Compound & Space group & Method & Average volume per atom [Å³ per atom] & experiment \\
\hline
Bi$_{2}$CeLi$_{3}$ & #12 & PBEsol & 23 & Bi2CeLi3 (P-3m1): volume = 23.63 Å³/atom (200 K, diffraction) \\